WC-type VC; DFT (PBEsol); longitudinal sound speed in the polycrystalline material 9.219 km/s; polycrystalline transverse sound velocity 5.114 km/s; Debye temperature ΘD from the average sound velocity 814.2 K
Ba3Sr3Pb2SbGe3 (C2); r2SCAN meta-GGA; unit cell dimension a 10.31 angstrom; unit-cell parameter b 12.26 angstrom; lattice parameter c 6.771 angstrom; crystallographic density Dx 5.671 g/cc; average nearest-neighbour interatomic distance 3.172 angstrom; β angle of the conventional unit cell 102.1 degrees
VZn (P4/nmm); DFT (PBEsol) (remark: doubtful); mean density of states in a window of roughly ±0.2 eV centred on EF 0.811 states/eV per atom; Fermi velocity averaged over the Fermi surface 2.643 10⁵ m/s
CaS2C2O6F6 (R-3), -2.4% biaxial strain in the (0001) plane; rev-vdW-DF2 (remark: doubtful: the pseudopotential, basis or grid may have caused an error); average volume per atom 14.2 Å³ per atom
hexagonal CrSi2, +0.5% uniaxial strain along [0001]; SevenNet-l3i5 (machine-learned potential) (remark: without LO-TO splitting); highest optical phonon frequency at Γ 388 1/cm; vs expt.: CrSi2 (P6222): highest zone-centre phonon 456 cm⁻¹ (the highest Raman-active mode, at 295 K, by Raman spectroscopy, on a single crystal)
Ba4Zr3Se10 (I4/mmm); MACE-MPA-0 (machine-learned potential); ΔHf -1.65 eV per atom
ThCr2Si2-type BaPd2As2 (I4/mmm), at 3 GPa; HSE06 hybrid DFT; mean density of states in a window of roughly ±0.2 eV centred on EF 0.349 states/eV per atom
ScPd3 (Pm-3m), on the lattice of CmPd3; v2-sregTM; mean density of states in a window of roughly ±0.4 eV centred on EF 0.716 states/eV per atom
Ti2ZrC (P6_3/mmc); HSE06 hybrid DFT (remark: without LO-TO splitting); highest optical phonon frequency at Γ 630 1/cm
SrMoO3 (I4/mcm); DFT (PBEsol); ΔHf -2.54 eV per atom; vs expt.: SrMoO3 (Pm-3m): formation enthalpy -306 kcal/mol (298 K)
Pt5Ga3 (Pbam), -2% uniaxial strain along [001]; r2SCAN meta-GGA; unit cell dimension a 5.576 angstrom; unit-cell parameter b 11.03 angstrom; lattice parameter c 3.866 angstrom; crystallographic density Dx 16.55 g/cc; average nearest-neighbour interatomic distance 2.576 angstrom; shortest Ga nearest-neighbour distance 2.552 angstrom
Zr3GeO8 (I-42m); HSE12; calculated energy band gap 6.27 eV